DFT results

Within LDA, TiMoSe4 [P-6m2] is found to have a D(E) averaged from about 0.2 eV below to about 0.2 eV above EF of 0.246 states/eV per atom.

tetragonal TiVO4 [I-4m2] (relaxed from F222) was studied in GGA-PBE, where its formation energy per atom equals -2.66 eV/atom.

Within GGA-PBEsol, monoclinic ScInSi2O7 [C2] (+2% biaxial strain parallel to (010)) is found to have an electron effective mass of 0.51 mₑ.

trigonal Ru2PtNi [P3m1] (-0.5% biaxial strain parallel to (0001)) was studied in r²SCAN, where its cell volume per atom equals 13.3 Å³/atom.

Within GGA-PBE, tetragonal ScMn4Al8 [I4/mmm] is found to have a formation energy per atom of -0.32 eV/atom.

rhombohedral SiSn [R3m] was studied in GGA-PBE, where its cell volume per atom equals 28.2 Å³/atom.

Experimentally, TaAl3 (I4/mmm) has a volume of 15.75 Å³/atom (293 K, diffraction). D022 TaAl3 [I4/mmm] was studied in GGA-PBE, where its cell volume per atom equals 15.9 Å³/atom.

Rb2SnCl6 [Fm-3m] (at 1 GPa) was studied in RPBE, where its electron effective mass equals 0.47 mₑ.